DFT results

Task: estimate the optB88-vdW+U result for intermetallic BaCu2Al in R-3m, rhombohedral.
Answer: density of states within about 0.2 eV of the Fermi level 0.564 states/eV per atom and mean Fermi velocity 5.414 10⁵ m/s

Task: estimate the LDA result for LaY2Co2B2O3 in I4/mmm, tetragonal.
Answer: density of states within about 0.2 eV of the Fermi level 0.322 states/eV per atom

Task: estimate the MVS result for intermetallic Sr2Hg3ZnGa4 in P-4m2, tetragonal.
Answer: density of states within about 0.2 eV of the Fermi level 0.318 states/eV per atom

Task: estimate the SG4 result for the calcium nickel oxide Ca2Ni2O5 in P4/mmm, tetragonal (+2.4% isotropic strain within the (110) plane).
Answer: density of states within about 0.2 eV of the Fermi level 0.606 states/eV per atom, energy relative to the unstrained cell 9.817 meV/atom and mean in-plane stress, positive in tension 6.097 GPa

Task: estimate the HSE06 result for the lanthanum rhodium iron phosphide La2Rh4FeP3 in P-4m2, tetragonal.
Answer: density of states within about 0.2 eV of the Fermi level 0.298 states/eV per atom, spin polarisation near the Fermi level -27.62 % and largest spin moment on one atom 3.290 μB

Task: estimate the r2SCAN+D3(BJ) result for TiWS3Se in R3m.
Answer: density of states within about 0.2 eV of the Fermi level 0.354 states/eV per atom

Q: What does MS0 give for intermetallic Hf4Ru3Co in Pmmm, orthorhombic (+1% isotropic strain within the (001) plane)?
A: The density of states within about 0.2 eV of the Fermi level is 0.384 states/eV per atom, the spin polarisation near the Fermi level is 44.05 % and the largest spin moment on one atom is 1.490 μB.

Task: estimate the vdW-DF-cx result for intermetallic Ru2AgCu5 in P3m1, trigonal (uniaxially strained by -3% along [0001]).
Answer: density of states within about 0.2 eV of the Fermi level 0.810 states/eV per atom

Task: estimate the LDA (VWN) result for Ti2VNi3 in R-3m (+2% uniaxial strain along [1-100]).
Answer: density of states within about 0.2 eV of the Fermi level 1.403 states/eV per atom

Task: estimate the HSE06 result for the scandium gallium germanide ScGaGe in Cmcm, orthorhombic.
Answer: density of states within about 0.2 eV of the Fermi level 0.303 states/eV per atom, shear modulus (Hill average) 41.55 GPa, Young's modulus (Hill average) 107.5 GPa, Poisson's ratio (Hill average) 0.294, longitudinal speed of sound in a polycrystal 4.993 km/s and transverse speed of sound in a polycrystal 2.698 km/s

Task: estimate the r2SCAN+SOC result for intermetallic Ir7RhNi2 in P3m1, trigonal (uniaxially strained by -1.5% along [0001]) (remark: doubtful: the average over energy may be far from the value at the Fermi level itself, and can even change the other way).
Answer: density of states within about 0.2 eV of the Fermi level 1.243 states/eV per atom

Task: estimate the BLYP result for InBi in P4/mmm (at 2 GPa).
Answer: density of states within about 0.2 eV of the Fermi level 0.569 states/eV per atom

Q: What does PBEsol give for the hafnium selenide Hf5Se4 in I4/m, tetragonal (remark: doubtful)?
A: The density of states within about 0.2 eV of the Fermi level is 0.424 states/eV per atom.

Q: What does PBEsol give for Rh5Sn3 in Cmmm?
A: The density of states within about 0.2 eV of the Fermi level is 0.554 states/eV per atom, the shear modulus (Hill average) is 83.84 GPa, the Young's modulus (Hill average) is 220.6 GPa, the Poisson's ratio (Hill average) is 0.316, the longitudinal speed of sound in a polycrystal is 5.208 km/s and the transverse speed of sound in a polycrystal is 2.703 km/s.

Q: What does HISS+SOC give for the zirconium nickel silicide ZrNiSi in P-62m, hexagonal?
A: The density of states within about 0.2 eV of the Fermi level is 0.276 states/eV per atom.

Q: What does r2SCAN give for intermetallic AlZrSc5Sn in Amm2, orthorhombic (at the lattice parameters of MgZrSc5Sn)?
A: The density of states within about 0.2 eV of the Fermi level is 1.507 states/eV per atom.

Task: estimate the LDA+SOC result for the iron germanide Fe3Ge in Fm-3m, cubic.
Answer: density of states within about 0.2 eV of the Fermi level 0.924 states/eV per atom, largest spin moment on one atom 2.436 μB and largest orbital moment on one atom, in size 0.053 μB
As measured, Fe3Ge (Pm-3m) has an ordered moment of 2.2 μB (for Fe, magnetization and Mossbauer spectroscopy).

Task: estimate the PBEsol result for intermetallic Co2TaAl in P4/mmm, tetragonal.
Answer: density of states within about 0.2 eV of the Fermi level 0.719 states/eV per atom, mean Fermi velocity 3.725 10⁵ m/s, shear modulus (Hill average) 98.86 GPa, Young's modulus (Hill average) 257.6 GPa, elastic constant C11 334.4 GPa and elastic constant C12 155.5 GPa

Q: What does r2SCAN+rVV10 give for 1T-niobium diselenide?
A: The density of states within about 0.2 eV of the Fermi level is 0.607 states/eV per atom and the mean Fermi velocity is 4.513 10⁵ m/s.

Task: estimate the PBEsol result for Mg2Sc6O in Fm-3m (at 3 GPa).
Answer: density of states within about 0.2 eV of the Fermi level 1.039 states/eV per atom

Q: What does LAK give for intermetallic Pd3Ga in Pm-3m, cubic?
A: The density of states within about 0.2 eV of the Fermi level is 0.857 states/eV per atom and the mean Fermi velocity is 3.359 10⁵ m/s.

Q: What does PBEsol give for hexagonal close-packed lutetium (uniaxially strained by -1.5% along [11-20])?
A: The density of states within about 0.2 eV of the Fermi level is 1.653 states/eV per atom, the mean Fermi velocity is 2.995 10⁵ m/s, the energy relative to the unstrained cell is 1.796 meV/atom and the uniaxial stress, positive in tension is -1.361 GPa.

Task: estimate the r2SCAN result for the iridium palladium germanide IrPdGe in P4/nmm, tetragonal (+2% isotropic strain within the (100) plane).
Answer: density of states within about 0.2 eV of the Fermi level 0.606 states/eV per atom and mean in-plane stress, positive in tension 4.146 GPa

Task: estimate the HSE06 result for NbTi2SSe5 in P3m1, trigonal (+3% biaxial strain parallel to (0001), zero out-of-plane strain) (remark: doubtful).
Answer: density of states within about 0.2 eV of the Fermi level 0.303 states/eV per atom

Task: estimate the HSE03 result for intermetallic TaCu2Al in P63/mmc, hexagonal.
Answer: density of states within about 0.2 eV of the Fermi level 0.209 states/eV per atom

Task: estimate the r2SCAN result for the gadolinium yttrium phosphide GdYP2 in R-3m, rhombohedral (+2.4% biaxial strain parallel to (0001), zero out-of-plane strain).
Answer: density of states within about 0.2 eV of the Fermi level 0.069 states/eV per atom, spin polarisation near the Fermi level 39.37 % and largest spin moment on one atom 6.792 μB

Task: estimate the LAK result for intermetallic MoIr3Pt4 in I4/mmm, tetragonal.
Answer: density of states within about 0.2 eV of the Fermi level 1.119 states/eV per atom

Q: What does SCAN give for the hafnium bismuth antimonide HfBi2Sb in Cmc21, orthorhombic?
A: The density of states within about 0.2 eV of the Fermi level is 0.451 states/eV per atom.

Q: What does HSE06 give for CaGe2P2 in R-3m (+1.6% biaxial strain in the (0001) plane)?
A: The density of states within about 0.2 eV of the Fermi level is 0.039 states/eV per atom.

Q: What does r2SCAN give for Mg2Y3Sn in P-3m1 (-1.2% biaxial strain in the (0001) plane)?
A: The density of states within about 0.2 eV of the Fermi level is 0.590 states/eV per atom, the energy relative to the unstrained cell is 3.391 meV/atom and the mean in-plane stress, positive in tension is -1.735 GPa.

Task: estimate the TASK result for B2 RuAl in Pm-3m (-1.6% biaxial strain in the (110) plane).
Answer: density of states within about 0.2 eV of the Fermi level 0.680 states/eV per atom and mean Fermi velocity 6.376 10⁵ m/s

Q: What does rVV10 give for the platinum lead phosphide Pt5PbP in P4/mmm, tetragonal (-1.2% isotropic strain within the (110) plane)?
A: The density of states within about 0.2 eV of the Fermi level is 0.363 states/eV per atom.